DFT results

Compound, Space group, System, Functional, Remark, Result, expt.
monoclinic NaOH, P21/m, "+2% biaxial strain in the (001) plane, other dimensions held", r2SCAN, -, "lowest optical-branch frequency at the BZ center (negative for an imaginary mode) -248.3 1/cm; relative permittivity εr (electronic contribution, averaged over directions) 2.227; isotropically averaged refractive index n(λ → ∞) 1.492", "unstrained NaOH (orthorhombic, Cmcm): refractive index 1.47 (at 589 nm, middle principal value)"
In2BiSbTe4, C2/m, -, PBEsol, -, formation energy from the elements -0.20 eV atom⁻¹, -
high quartz (SiO2), -, "+2% uniaxial strain along [0001], other dimensions held", r2SCAN, -, ⟨dNN⟩ 1.617 Å; shortest bond length from O to its first coordination sphere 1.617 Å; longest O–X distance (X = first-shell neighbor) 1.617 Å, -
SnPb2SeTe2, P-3m1, -, r2SCAN, -, directionally averaged hole effective mass (harmonic mean) 0.104 mₑ, -
cubic SrTiO3, Pm-3m, -1.6% uniaxial strain along [111], rigid-ion Morse (force field), without LO-TO splitting, ω_max(Γ) 707 1/cm, "unstrained SrTiO3 (cubic perovskite, Pm-3m): highest zone-centre phonon 544 cm⁻¹ (single crystal, 300 K, infrared ellipsometry)"
triclinic Ag3VO4, P-1, -, r2SCAN, -, average electron effective mass 1.40 mₑ, -
SrPbHfTiO6, Pmmm, -, PBE, -, V/N 13.3 Å^3/atom, -
cubic KLaHf2O6, Fm-3m, on the lattice of KLaTi2O6, mBJ, -, average electron effective mass 6.75 mₑ, -